Compound; Space group; System; Functional; Remark; Result; experiment
Ir3Al; P-3m1; on the lattice of Co3Al; r2SCAN meta-GGA; -; DOS near EF (about ±0.4 eV) 0.478 states/eV per atom; -
LaYAl2O6; R32; -; DFT (PBEsol); -; formation energy from the elements -3.37 eV atom⁻¹; -
MgO; P4_2/mnm; -1% uniaxial strain along [001]; SevenNet-l3i5+D3(BJ) (machine-learned potential); -; V/N 12.4 Å^3/atom; unstrained MgO (Fm-3m): volume = 9.34 Å³/atom (diffraction)
In2BiBr; Imm2; -; PET-OMat-S (machine-learned potential); "doubtful: it relaxed to a cell whose proportions differ from the given one's by over 8%; without LO-TO splitting"; highest phonon wavenumber at q = 0 (without LO–TO splitting) 146 cm-1; -
NbSeTe; P6_3mc; -; PBE+D3(BJ); -; "theoretical density 7.064 g cm⁻³; mean nearest-neighbor separation 2.658 angstrom; lattice parameter a 3.519 angstrom; lattice parameter c 13.13 angstrom; average Nb-site bond length (6 nearest neighbors) 2.693 angstrom"; -
MoS2; -; two-dimensional crystal, -1.6% biaxial strain in its plane; HSE06 hybrid DFT; -; theoretical energy band gap 2.48 eV; -
cubic K2TeCl6; -; at 2 GPa; DFT (PBE); -; electron band mass 0.50 m_0; -
ordered In0.25Al0.75As; Pm; -; MACE-MPA-0+D3(BJ) (machine-learned potential); -; V/N 24.1 Å^3/atom; -
CrS2; P-3m1; -; rev-vdW-DF2; doubtful: the cells may be in different spin or electronic states, so their differences needn't come from the stated change; "theoretical density 3.837 g cm⁻³; mean nearest-neighbor separation 2.339 angstrom; lattice parameter a 3.308 angstrom; minimum nearest-neighbour distance for Cr 2.339 angstrom"; -
RbCuMnS2; I-4m2; -4.5% biaxial strain in the (001) plane, other dimensions held; DFT (PBE); -; net magnetic moment μ 1.00 Bohr magnetons per atom; -
KAg2PS4; I-42m; -; r2SCAN meta-GGA; -; lowest optical-branch frequency at the BZ center (negative for an imaginary mode) 34.85 cm-1; -
HfGeSi2O8; Pmmm; -; DFT (PBE); doubtful: it includes the strain energy of another functional's geometry; formation energy from the elements -2.39 eV atom⁻¹; -